DFT results

| Crystal | Symmetry | Case | Theory | Remark | Result | observed |
|---|---|---|---|---|---|---|
| CuAu-ordered GaAlAs2 | P-4m2 | +1.5% uniaxial strain along [100] | DFT-LDA | - | unit-cell parameter c 5.571 Å; D_calc 4.586 g/cc; mean nearest-neighbour (NN) spacing 2.433 Å; d_min(As–first shell) 2.433 Å; maximum distance from As to its first-shell neighbors 2.444 Å; average Poisson strain -0.373 % | - |
| tetragonal PbTiO3 | P4mm, no. 99 | - | DFT (PBEsol) | doubtful | unit-cell parameter c 4.188 Å; d_min(O–first shell) 1.776 Å | a = 3.904, c = 4.15 Å (tetragonal perovskite, 298 K) |
| In3P2As | I-4m2, no. 119 | +1.6% biaxial strain in the (100) plane | r2SCAN meta-GGA | - | unit-cell parameter c 18.19 Å; D_calc 4.894 g/cc; mean nearest-neighbour (NN) spacing 2.591 Å; d_min(As–first shell) 2.636 Å; maximum distance from As to its first-shell neighbors 2.651 Å; strain component in the direction normal to (100) -1.022 % | - |
| Si3Ge2Sn | P3m1, no. 156 | -2.4% biaxial strain in the (10-10) plane | DFT (PBEsol) | - | unit-cell parameter c 9.665 Å; D_calc 4.317 g/cc; mean nearest-neighbour (NN) spacing 2.395 Å; d_min(Ge–first shell) 2.404 Å; maximum distance from Ge to its first-shell neighbors 2.528 Å; strain component in the direction normal to (10-10) 1.623 % | - |
| Ba3Sn2TiO9 | P4/mmm, no. 123 | +0.8% biaxial strain in the (100) plane | r2SCAN meta-GGA | - | unit-cell parameter c 12.35 Å; D_calc 6.727 g/cc; mean nearest-neighbour (NN) spacing 2.196 Å; d_min(Sn–first shell) 2.037 Å; maximum distance from Sn to its first-shell neighbors 2.112 Å; strain component in the direction normal to (100) -0.512 % | - |
| NaMgAs | P4/nmm, no. 129 | -0.5% uniaxial strain along [100] | r2SCAN meta-GGA | - | unit-cell parameter c 7.118 Å; D_calc 2.967 g/cc; mean nearest-neighbour (NN) spacing 2.771 Å; d_min(Mg–first shell) 2.674 Å; maximum distance from Mg to its first-shell neighbors 2.681 Å; average Poisson strain 0.072 % | unstrained NaMgAs (P4/nmm): a = 4.417, c = 7.13 Å (diffraction) |
| trigonal Te | P3121, no. 152 | +0.75% biaxial strain in the (10-10) plane | DFT (PBE) | - | unit-cell parameter c 6.002 Å; D_calc 6.007 g/cc; mean nearest-neighbour (NN) spacing 2.891 Å; d_min(Te–first shell) 2.891 Å; maximum distance from Te to its first-shell neighbors 2.896 Å; strain component in the direction normal to (10-10) -0.878 % | unstrained Te (hexagonal-rhombohedral, P3121): density 6.25 g/cm³; unstrained Te (trigonal (A8), P3121): a = 4.457, c = 5.927 Å |
| ordered PbHf0.5Ti0.5O3 | P4mm, no. 99 | - | DFT (PBEsol) | doubtful | unit-cell parameter c 4.221 Å | - |
| ordered ZnSe0.4Te0.6 | R3m, no. 160 | -2% biaxial strain in the (10-10) plane | DFT (PBE) | - | unit-cell parameter c 50.92 Å; D_calc 5.447 g/cc; mean nearest-neighbour (NN) spacing 2.545 Å; d_min(Te–first shell) 2.614 Å; maximum distance from Te to its first-shell neighbors 2.641 Å; strain component in the direction normal to (10-10) 1.568 % | - |
| Li6CSe | P-6m2, no. 187 | at 6 GPa | DFT (PBEsol) | doubtful | unit-cell parameter c 6.992 Å | - |
| Sr2HfRuO6 | I4/m, no. 87 | +2.4% uniaxial strain along [100] | DFT (PBEsol) | - | unit-cell parameter c 8.008 Å; D_calc 7.143 g/cc; mean nearest-neighbour (NN) spacing 2.112 Å; d_min(Hf–first shell) 2.036 Å; maximum distance from Hf to its first-shell neighbors 2.057 Å; average Poisson strain -0.672 % | - |
| CdZnS2 | P3m1 | +1% biaxial strain in the (10-10) plane | DFT (PBEsol) | - | unit-cell parameter c 19.79 Å; D_calc 4.536 g/cc; mean nearest-neighbour (NN) spacing 2.391 Å; d_min(Cd–first shell) 2.492 Å; maximum distance from Cd to its first-shell neighbors 2.526 Å; strain component in the direction normal to (10-10) -0.994 % | - |
| CsPbCl2Br | P4/mmm | +1.2% biaxial strain in the (100) plane | DFT (PBE) | - | unit-cell parameter c 6.105 Å; D_calc 4.027 g/cc; mean nearest-neighbour (NN) spacing 3.148 Å; d_min(Cs–first shell) 4.072 Å; maximum distance from Cs to its first-shell neighbors 4.212 Å; strain component in the direction normal to (100) -0.373 % | - |
| Mg2PBr | R3m, no. 160 | -1% biaxial strain in the (11-20) plane | DFT (PBE) | - | unit-cell parameter c 21.21 Å; D_calc 2.365 g/cc; mean nearest-neighbour (NN) spacing 2.502 Å; d_min(Mg–first shell) 2.388 Å; maximum distance from Mg to its first-shell neighbors 2.484 Å; strain component in the direction normal to (11-20) 0.692 % | - |
| ordered Mg0.5Zn0.5O | P-4m2, no. 115 | +1.2% biaxial strain in the (100) plane | DFT (PBE) | - | unit-cell parameter c 4.605 Å; D_calc 4.058 g/cc; mean nearest-neighbour (NN) spacing 1.999 Å; d_min(Zn–first shell) 2.018 Å; maximum distance from Zn to its first-shell neighbors 2.023 Å; strain component in the direction normal to (100) -0.935 % | - |
| SnGe3SSe3 | Pm | +3.6% uniaxial strain along [010] | rev-vdW-DF2 | doubtful | unit-cell parameter c 11.07 Å | - |
| NaSnP | P63mc, no. 186 | +2% biaxial strain in the (10-10) plane | DFT (PBE) | - | unit-cell parameter c 11.98 Å; D_calc 3.533 g/cc; mean nearest-neighbour (NN) spacing 2.745 Å; d_min(Na–first shell) 2.980 Å; maximum distance from Na to its first-shell neighbors 2.998 Å; strain component in the direction normal to (10-10) -0.786 % | unstrained NaSnP (P63mc): a = 3.882, c = 11.68 Å (298 K, powder XRD) |
| Fe2Co3Ag3 | P4mm, no. 99 | -1.2% uniaxial strain along [100] | DFT (PBE) | - | unit-cell parameter c 7.359 Å; D_calc 9.156 g/cc; mean nearest-neighbour (NN) spacing 2.531 Å; d_min(Co–first shell) 2.403 Å; maximum distance from Co to its first-shell neighbors 2.746 Å; average Poisson strain 0.498 % | - |
| HfTi2Nb2N5 | R3m, no. 160 | -2% uniaxial strain along [11-20] | r2SCAN meta-GGA | - | unit-cell parameter c 38.33 Å; D_calc 8.517 g/cc; mean nearest-neighbour (NN) spacing 2.161 Å; d_min(N–first shell) 2.112 Å; maximum distance from N to its first-shell neighbors 2.231 Å; average Poisson strain 0.567 % | - |
| SrZn2Ge2 | I4/mmm | -1% uniaxial strain along [100] | r2SCAN meta-GGA | - | unit-cell parameter c 10.57 Å; D_calc 5.990 g/cc; mean nearest-neighbour (NN) spacing 2.712 Å; d_min(Zn–first shell) 2.569 Å; maximum distance from Zn to its first-shell neighbors 2.588 Å; average Poisson strain 0.246 % | unstrained SrZn2Ge2 (I4/mmm): a = 4.37, c = 10.61 Å |
| Sr2RuSnO6 | I4/m | -2.4% uniaxial strain along [100] | DFT (PBE) | not the ground state | unit-cell parameter c 8.248 Å; D_calc 6.240 g/cc; mean nearest-neighbour (NN) spacing 2.128 Å; d_min(O–first shell) 2.004 Å; maximum distance from O to its first-shell neighbors 2.120 Å; average Poisson strain 0.710 % | - |
| Ba2Ag2PAs | P-6m2 | - | DFT (PBEsol) | doubtful | unit-cell parameter c 8.858 Å | - |
| w-BN | P63mc | -2% biaxial strain in the (10-10) plane | DFT (PBEsol) | - | unit-cell parameter c 4.121 Å; D_calc 3.629 g/cc; mean nearest-neighbour (NN) spacing 1.540 Å; d_min(N–first shell) 1.540 Å; maximum distance from N to its first-shell neighbors 1.557 Å; strain component in the direction normal to (10-10) 0.447 % | unstrained BN (wurtzite (B4), P63mc): a = 2.55, c = 4.215 Å (X-ray powder diffraction); unstrained BN (wurtzite, P63mc): density 3.48 g/cm³ (300 K) |
| Na3V6N11 | P4bm | -1% uniaxial strain along [100] | r2SCAN meta-GGA | - | unit-cell parameter c 5.108 Å; D_calc 3.171 g/cc; mean nearest-neighbour (NN) spacing 1.903 Å; d_min(N–first shell) 1.756 Å; maximum distance from N to its first-shell neighbors 1.864 Å; average Poisson strain 0.324 % | - |